DFT (PBEsol) run on YOF (P21/c, no. 14) finished: volume per atom = 13.9 Å³ per atom [observed: YOF (R-3m): volume = 13.10 Å³/atom (diffraction)]
DFT (LDA) run on Hf2VW (Fm-3m) (remark: doubtful) finished: volume per atom = 17.2 Å³ per atom
hybrid DFT (HSE06) run on Cs4Ba3SrBi4 (I-42m, no. 121) finished: volume per atom = 54.7 Å³ per atom
DFT (r2SCAN) run on Mg2Pd2Zn (Immm) finished: volume per atom = 17.1 Å³ per atom
r2SCAN+SOC run on HfZrN (Cmmm, no. 65) finished: volume per atom = 15.7 Å³ per atom
MACE-MPA-0+D3(BJ) (machine-learned potential) run on Sr2LaNbO6 (C2/m) finished: volume per atom = 15.3 Å³ per atom
PET-OMAD-S (machine-learned potential) run on Cd2TiSe2S2 (Fmm2, no. 42) finished: volume per atom = 26.3 Å³ per atom
DFT (PBEsol) run on Ga5NP4 (R3m, no. 160) finished: volume per atom = 18.3 Å³ per atom
MACE-MPA-0 (machine-learned potential) run on CaCu2C2 (Fddd, no. 70) finished: volume per atom = 12.5 Å³ per atom
rev-vdW-DF2 run on Mg2CdHgSe4 (I-4, no. 82) finished: volume per atom = 28.0 Å³ per atom
hybrid DFT (HSE06) run on Co5Al4Pb (P4/mmm, no. 123) finished: volume per atom = 12.2 Å³ per atom
DFT (r2SCAN) run on HfAu4Al (Cmmm) finished: volume per atom = 17.4 Å³ per atom